First-principles data

HSE06+D3 run on 2H-SnS2 (space group P-3m1) finished: calculated smallest direct gap = 2.834 eV [lab value: smallest direct gap 2.88 eV (optical measurement)]
HSE06+D3(BJ) run on GeSnS2Te2 (space group P3m1), on the lattice of TiSnS2Te2 finished: density of states within about 0.2 eV of the Fermi level = 0.241 states/eV per atom
DFT (PBEsol) run on Sc3Ru2Al intermetallic (space group P4/mmm) finished: density of states within about 0.2 eV of the Fermi level = 0.503 states/eV per atom, shear modulus (Hill average) = 60.31 GPa, Young's modulus (Hill average) = 154.9 GPa, elastic constant C11 = 222.4 GPa, elastic constant C12 = 75.22 GPa, elastic constant C13 = 84.51 GPa
HSE06 hybrid DFT run on AgCu intermetallic (space group P6_3/mmc), same cell size and shape as SnCu finished: lowest optical phonon at the zone centre (negative if imaginary) = 55.60 cm⁻¹
rVV10 run on Hf1 Mo1 S2 Te2 (space group P-6m2) finished: volume = 24 Å³ per atom
HSE06 hybrid DFT run on ordered Sc0.2Ga0.4Al0.4N (space group R3m), under biaxial strain of +1% in the (0001) plane finished: volume = 12 Å³ per atom
DFT-LDA run on HgSc2Se4 (mercury scandium selenide) (space group P-42m) finished: hole mass (harmonic mean over directions) = 1.176 m_e, shear modulus (Hill average) = 8.56 GPa, Young's modulus (Hill average) = 23.43 GPa, elastic constant C11 = 36.46 GPa, elastic constant C12 = 28.20 GPa
r2SCAN meta-GGA run on Br1 F2 Rb1 (space group P6_3/mmc), under biaxial strain of -1% in the (0001) plane finished: calculated smallest direct gap = 3.359 eV
DFT (PBEsol) run on C7 Ge5 Ti2 (space group R3m), same cell size and shape as Ti2Si5C7 finished: calculated smallest direct gap = 1.382 eV
HISS run on ordered FrCs0.5Rb0.5PtH2 (space group Amm2) finished: mean electron mass = 0.44 electron masses
r2SCAN meta-GGA run on CuAlSi2O6 (space group R32) finished: mean electron mass = 0.37 electron masses
revTPSS run on VMoN (vanadium molybdenum nitride) (space group P31m), same cell size and shape as TiMoN finished: density of states within about 0.2 eV of the Fermi level = 0.827 states/eV per atom